Simulation summary

- ZrTiNbPd in Cmm2: r²SCAN calculated electronic band gap 0.00 eV
- CaSb2S3O in Cm: vdW-DF2 (remark: doubtful: it relaxed to a cell whose proportions differ from the given one's by over 8%) E_f -1.20 eV per atom
- Li₅TaO₅ in C2/m: vdW-DF-cx E_f -2.48 eV per atom
- Sc₂YN₃ in P2₁/m: PET-OMAD-S (machine-learned potential) (remark: without LO-TO splitting) highest optical phonon frequency at Γ 632 cm⁻¹
- Ag₂CdPbSe₂Te₂ in Fmm2: r²SCAN (remark: without LO-TO splitting) highest optical phonon frequency at Γ 165 cm⁻¹
- IrRhCdPb in F-43m: r²SCAN volume 17.4 Å3/atom
- HfTa2V3N6 in P-6m2: GGA-PBEsol E_f -1.28 eV per atom
- HgZn₃Se₂Te₂ in P3m1: GGA-PBEsol elastic stiffness constant C44 17.15 GPa, ν (Hill average) 0.328, longitudinal wave speed cL in a polycrystal 3.526 km/s, shear sound speed (polycrystalline) 1.784 km/s, θD^el 199.3 K
- MgZnO₂ in C2/m, under 10 GPa pressure: rigid-ion Morse (force field) volume 8.8 Å3/atom
- Ga₅N₃As₂ in R3m, (101̄0) in-plane biaxial strain of +2%: SOGGA lowest Γ-point phonon frequency excluding acoustic modes (imaginary reported as negative) 41.60 cm⁻¹
- Mn₂AlIn in P4/mmm: r²SCAN+SOC net magnetic moment μ 1.72 Bohr magnetons per atom
- Be3Hg2ZnSe6 in P3m1: revTPSS (remark: doubtful: it includes the strain energy of another functional's geometry) E_f -0.46 eV per atom
- Rb2LiRhBr6 in P-3m1, +3% uniaxial strain along [11-20]: TASK calculated Eg (direct) 1.937 eV
- NbV₅ in Cmmm: HSE E_f 0.04 eV per atom
- TiMnGa in I4mm: HSE bulk modulus K 168 GPa
- BaPdZnAl in R3m: HSEsol+SOC volume 24.4 Å3/atom
- W₃CuAl₂ in P2/m, at the lattice parameters of Ti₃CuAl₂: r²SCAN+rVV10 calculated electronic band gap 0.00 eV
- NaBaCaAgBr₆ in R3: DFT-LDA calculated electronic band gap 2.88 eV
- ScInSe₂ in P6₃/mmc, (0001) in-plane biaxial strain of -1%: GGA-PBEsol (remark: without LO-TO splitting) highest optical phonon frequency at Γ 297 cm⁻¹
- Ca₂Br₇Cl in P1: GGA-PBEsol (remark: doubtful: two programs disagree under PBEsol) average electron effective mass 0.61 m_e
- FeTe in P63/mmc: PBEsol+DMFT highest long-lived on-site d-electron moment in the paramagnetic (PM) phase 2.115 μB, largest unscreened (instantaneous) d-shell local moment 2.499 μB
- Li₂CaI₄ in C2/m: r²SCAN+D3(BJ)-ATM volume 35.8 Å3/atom
- CuAu-ordered CuAlSe₂, +1.6% axial strain in the [110] direction: HSE06+D3 volume 21.7 Å3/atom [experimental value: unstrained CuAlSe2 (I-42d): volume 21.54 Å³/atom (diffraction)]
- InGa₃NAs₃ in Pm: MS-PBEl volume 21.1 Å3/atom
- Li4H2O2BrCl in Pm: r²SCAN+D3(BJ)-ATM average electron effective mass 0.50 m_e
- Nb₅Sn in Cmmm: GGA-PBEsol DOS within ~0.2 eV of EF 0.880 states/eV per atom, Voigt–Reuss–Hill shear modulus 53.33 GPa, VRH-averaged elastic modulus E 145.2 GPa, ν (Hill average) 0.362, longitudinal wave speed cL in a polycrystal 5.241 km/s, shear sound speed (polycrystalline) 2.440 km/s
- V2Co3 in I4/mmm, at 16 GPa: GGA-PBEsol DOS within ~0.2 eV of EF 0.955 states/eV per atom, spin polarization near EF -18.99 %, maximum site-projected spin moment 1.049 μB
- Mg₂HfRh₄In in P4/mmm: GGA-PBEsol elastic stiffness constant C44 90.86 GPa, ν (Hill average) 0.291, longitudinal wave speed cL in a polycrystal 5.170 km/s, shear sound speed (polycrystalline) 2.809 km/s, θD^el 374.4 K
- Lu2ScBiO6 in R3: DSH calculated electronic band gap 4.83 eV
- Cu₂Sb in P6₃/mmc: HSE12s calculated electronic band gap 0.00 eV [experimental value: Cu2Sb (P4/nmm): band gap 0 eV (a metal, no gap)]
- NbAuAl in P6̄m2: rev-vdW-DF2 volume 17.0 Å3/atom
- LaCu₂P₂ in P3̄m1: LDA (VWN)+SOC DOS within ~0.2 eV of EF 0.596 states/eV per atom